tetragonal SnO
functional: rev-vdW-DF2
volume: 18 Å³/atom
observed: volume 17.46 Å³/atom (diffraction)

Cu2O (Pn-3m, no. 224)
functional: LDA
theoretical smallest direct gap: 0.498 eV
observed: band gap 2.17 eV (0 K)

In3PAsSb (010) surface (Cm, no. 8), film thickness 6.6 Å
functional: r²SCAN
surface energy: 0.6 J/m2

ordered Zn0.5Cd0.5SnO3 (R3, no. 146)
functional: PBE+D3(BJ)
mean electron mass: 0.17 m_e

ordered SnS1.25Se0.75 (R3m, no. 160), Sn-site Al (next to 3 S and 3 Se), on 1 of 8 sublattice sites
functional: MACE-MPA-0 (machine-learned potential)
substitution energy: -0.9 eV

Sn3SSe5, neutral Se vacancy (site 2 of 5) in a sheet, 27-site supercell, all Δμ = 0 relative to the elemental phases
functional: PBEsol
remark: doubtful
defect formation energy: 1.3 eV

K4ZnP2 (R-3m), (11-20) surface, 8.5 Å film
functional: HSE06
theoretical band gap: 0.8 eV

Al2CS (R3m, no. 160)
functional: PET-MAD-S 1.6 (machine-learned potential)
volume: 15 Å³/atom